[PBE] Ba3ZrHf2O9 (space group P4/mmm), neutral vacant barium site (Va_Ba) (site 1 of 2), 30-atom simulation cell (remark: doubtful: the moment doesn't fit the electron count, so bands are partly filled on this k-mesh): net μ_spin per cell = 1.842 μ_B, maximum atom-resolved spin moment = 0.083 μ_B
[r2SCAN] FeCo2Ni2, (100)-oriented film, ~11 Å thick, indexed on the ordered crystal's axes, outermost Co replaced by Pt: D(E) averaged from about 0.2 eV below to about 0.2 eV above E_F = 0.921 states/eV per atom, spin polarization ratio near the Fermi energy = -68.52 %, maximum atom-resolved spin moment = 3.049 μ_B
[PBE] alpha-Co, (0001) slab, film 18.1 angstroms in thickness: surface energy γ = 2.14 J/m2; vs observed: Co (β (HCP), P63/mmc): mean surface energy 2.1 J/m²
[PET-MAD-S 1.6 (machine-learned potential)] PtCuAl4 (space group P4/mmm), (101) slab, film 6.7 angstroms in thickness: surface energy γ = 1.32 J/m2
[PBE] MgO, (0001) film, about 11 Å thick, with Ni for the outermost Mg: D(E) averaged from about 0.2 eV below to about 0.2 eV above E_F = 0.374 states/eV per atom, maximum atom-resolved spin moment = 1.527 μ_B
[PET-OMat-S (machine-learned potential)] MgCd2PAs (space group P3m1): K_0 = 54 GPa
[rSCAN] Al4P3As (space group Cm), (010) slab, film 9.8 angstroms in thickness: E_vac − E_VBM = 5.93 eV
[optB88-vdW] HfGe2 (space group Cmcm), neutral Ge vacancy (6-fold site), 30-atom cell: D(E) averaged from about 0.4 eV below to about 0.4 eV above E_F = 0.273 states/eV per atom
[PBEsol] IrRh2Sn (space group I4/mmm), (100) slab, film 7.9 angstroms in thickness: D(E) averaged from about 0.2 eV below to about 0.2 eV above E_F = 0.889 states/eV per atom
[PET-MAD-S 1.6 (machine-learned potential)] trigonal K2GeF6: formation enthalpy = -3.02 eV per atom; vs observed: formation enthalpy -2603 kJ/mol (at 298 K, by solution calorimetry)
[PBE] Mg6TeSeO12 (space group R-3) (remark: doubtful: it includes the strain energy of another functional's geometry): ΔH_mix relative to Mg3TeO6 (R-3) and Mg3SeO6 (R-3) = 11.08 meV atom⁻¹
[PBE+D3(BJ)] Cd2In2O5 (space group P-3m1), 2D sheet, N = 2 layers: cleavage energy E_cl = 0.39 J/m2
[r²SCAN+rVV10] SrHBr (space group P4/nmm), tellurium replacing bromine (Te_Br), 1 in every 16 substituted: net μ_spin per cell = 1 μ_B, maximum atom-resolved spin moment = 0.458 μ_B
[PBE] La2MgIn9 (space group P-3m1), neutral Mg interstitial, 36-atom cell: D(E) averaged from about 0.4 eV below to about 0.4 eV above E_F = 0.525 states/eV per atom
[PBE+D3] Mg2Zn3CdO6 (space group Cm): formation enthalpy = -1.92 eV per atom
[PBE] Fe3Co2Ni (space group Cmmm) (remark: doubtful: it includes the strain energy of another functional's geometry): formation enthalpy = -0.02 eV per atom
[PBEsol] MgCd2ZnHg2O6 (space group Cm): ΔH_mix relative to MgCd2Zn3O6 (Cm) and MgCd2Hg3O6 (Cm) = 7.189 meV atom⁻¹
[PBE] FeB (space group Pnma), (001) surface, 7.9 Å film: net magnetic moment μ = 0.82 μB per atom
[MACE-MPA-0 (machine-learned potential)] PtPdCo2SiGe3 (space group Pm): volume = 14.5 Å^3/atom
[AM05] TiAlSi (space group Pm): D(E) averaged from about 0.4 eV below to about 0.4 eV above E_F = 0.482 states/eV per atom
[PBEsol] InAlPSb (space group R3m), (11-20) surface, 4.2 Å film: electron affinity (EA) = 3.52 eV
[WC] GaAlInN3 (space group P3m1), carbon replacing nitrogen (C_N) (next to 3 Ga and 3 In), with 16.7% carbon (remark: doubtful): net μ_spin per cell = 0.180 μ_B, maximum atom-resolved spin moment = 0.090 μ_B
[HSE06@PBE] WSeTe (space group P-3m1), 2D sheet, N = 2 layers: computed electronic band gap = 1.52 eV
[PBE+D3(BJ)] rhombohedral Sb (space group R-3m), (0001) surface, 7.4 Å film: surface energy γ = 0.42 J/m2
[PBEsol] Ba2BiSb2 (space group C2/m), neutral Ba vacancy, 25-atom cell: average displacement of first-nearest-neighbor atoms away from the defect site = 0.005 angstrom, largest displacement of a host atom = 0.116 angstrom
[PBE] β-Sn3N4, neutral vacant tin site (Va_Sn), N-rich limit, 28-atom supercell: formation enthalpy = 8.50 eV
[SevenNet-l3i5+D3(BJ) (machine-learned potential)] Sr2ZrTiO6 (space group Fm-3m): formation enthalpy = -3.25 eV per atom
[PBEsol] SnPtTeSSe2, neutral tin-on-tellurium antisite (Sn_Te) in a sheet, 36-atom simulation cell (remark: doubtful): electron affinity (EA) = 4.37 eV
[r2SCAN] CsCl-type IrAl, silicon replacing aluminum (Si_Al), 1 in every 16 substituted (remark: doubtful): D(E) averaged from about 0.4 eV below to about 0.4 eV above E_F = 0.320 states/eV per atom
[PBE] Ti4GeSi7 (space group C2), neutral vacant titanium site (Va_Ti) (site 3 of 3), pure-element reservoirs, 24-atom supercell (remark: doubtful: it includes the strain energy of another functional's geometry): formation enthalpy = 3.72 eV
[PBE] Zr2TiC3 (space group Immm), (001) slab, film 4.9 angstroms in thickness: E_vac − E_F = 3.32 eV
[PBE] CuAuSn (space group I4/mmm), (001) slab, film 12.8 angstroms in thickness: surface energy γ = 0.61 J/m2